Calculated properties

With DFT-r2SCAN, we obtain for a (100)-oriented surface of LiFeO3 in Pnna (4.8 Å thick film) (remark: not the ground state) an ionization potential of 7.04 eV.

Calculations on a (110)-oriented surface of Ca3RhSn3 in C2/m (8.4 Å thick film) with vdW-DF3-opt1 yield a theoretical band gap Eg of 0.00 eV.

With SevenNet-l3i5 (machine-learned potential), we obtain for the (10-10) surface of Co2AlSi2 in P-3m1 (6.7 Å film) a γ_surf of 1.97 J/m².

Calculations on the (11-20) surface of HfTiNi2Si2 in R3m (9.9 Å film) with DFT-r2SCAN yield an electron affinity χ of 4.08 eV.

With DFT-PBEsol, we obtain for a (010)-oriented surface of AgCu3Au4Sn4 in C2/m (13.1 Å thick film) (remark: doubtful: the k-mesh, or the interpolation on it, may be too coarse) an E_vac − EF of 4.61 eV.

Calculations on a (001)-oriented surface of MoIrAl in Imma (11.2 Å thick film) with DFT-PBEsol yield a density of states within about 0.2 eV of the Fermi energy of 0.549 states/eV per atom.

With DD-r2SCANH, we obtain for SnGeO4 in C2/m a theoretical largest Eg near the Fermi energy of 5.688 eV and a theoretical gap between the highest occupied and lowest unoccupied levels of 5.688 eV.

Calculations on a (10-10)-oriented surface of Hf4CN3 in P-3m1 (8.2 Å thick film) with DFT-HSE06 yield a theoretical band gap Eg of 0.00 eV.

Calculations on an atomically thin sheet of HfNAt in Pmmn (layer count 2) with r2SCAN+D3(BJ) yield an ionization potential of 5.26 eV.

With DFT-PBEsol, we obtain for a (001)-oriented surface of Li2Cu2TiS4 in I-42m (22.5 Å thick film) an ionization potential of 3.81 eV.

Calculations on Lu3ScHfN4 in Cm with DFT-r2SCAN yield a volumetric mass density of 10.53 g/cm3, a mean nearest-neighbor separation of 2.227 Å, an a-axis length of 10.37 Å, a unit-cell edge length b of 4.702 Å, a unit cell dimension c of 7.321 Å and a conventional-cell β of 134.7 deg.

Calculations on TaMn3Ni12 in P4/mmm with DFT-PBEsol yield a C13 of 165.5 GPa, a C33 of 300.5 GPa, a C44 of 145.3 GPa, a maximum site-projected spin moment of 3.242 μB and a Poisson's ratio (Hill) of 0.283.

Calculations on the neutral point defect V_Ni in Rh4Ni in I4/mmm (Rh-rich case, periodic cell with 25 atoms) with DFT-HSE06 (remark: doubtful: it includes the strain energy of another functional's geometry) yield a defect formation energy of 1.85 eV.

With PBEsol+SOC, we obtain for the (110) surface of HfNbMn2 in Fm-3m (4.3 Å film) an E_vac − EF of 4.07 eV.

With DFT-r2SCAN, we obtain for a neutral Ag-on-Sn antisite (4-fold site) in Ba2Ag4Sn3Ge in P-4m2 (30-atom cell) a density of states within about 0.4 eV of the Fermi energy of 0.456 states/eV per atom.

With MACE-MPA-0 (machine-learned potential), we obtain for MgScRhZn in F-43m a ΔEf of -0.52 eV atom⁻¹.

Calculations on a (110)-oriented surface of Ni4Cu in I4/m (3.9 Å thick film) with DFT-r2SCAN (remark: doubtful: it includes the strain energy of another functional's geometry) yield a γ_surf of 2.63 J/m².

Calculations on a (100) film of FePt8 (about 8 Å thick ({110} on the underlying cubic axes), with Ag for the outermost Pt) with PBEsol+DMFT yield a theoretical band gap Eg of 0.00 eV.

Calculations on W substituting for Ni in Ni in Fm-3m (1 in 27) with PBEsol+SOC yield a maximum site-projected spin moment of 0.580 μB and a magnitude of the largest atomic orbital magnetic moment of 0.044 μB.

With MGGAC, we obtain for MnFe6Ga in P-6m2 a density of states within about 0.4 eV of the Fermi energy of 0.664 states/eV per atom, a degree of spin polarisation around EF of -51.68 % and a maximum site-projected spin moment of 3.838 μB.

Calculations on the neutral point defect Ba_i in Ba2MgAu3Zn4 in P-4m2 (30-atom cell, μi = μi(pure element)) with DFT-HSE06 (remark: doubtful: it includes the strain energy of another functional's geometry) yield a defect formation energy of 3.11 eV.

With DFT-r2SCAN, we obtain for LaCo2Pt3 in Cmmm a longitudinal wave speed cL in a polycrystal of 4.248 km s⁻¹, a transverse acoustic velocity vT in polycrystalline form of 2.123 km s⁻¹ and a Debye temperature (elastic) of 273.6 K.

With DFT-r2SCAN, we obtain for the neutral point defect V_Al (site 2 of 2) in GaAl3N4 in P-4m2 (periodic cell with 32 atoms) a total magnetization of the cell of 1 μB and a maximum site-projected spin moment of 0.391 μB.

When CrPS4 (C2/m) is measured, a = 10.857, b = 7.248, c = 6.142 Å (powder X-ray diffraction, on the paper's own axes). When CrPS4 (C2) is measured, the density is 2.88 g/cm³ (directly measured density). With r2SCAN+rVV10, we obtain for CrPS4 in C2/m an a-axis length of 10.88 Å, a unit-cell edge length b of 7.269 Å, a unit cell dimension c of 6.152 Å, a volumetric mass density of 2.886 g/cm3, a mean nearest-neighbor separation of 2.104 Å and a conventional-cell β of 92.09 deg.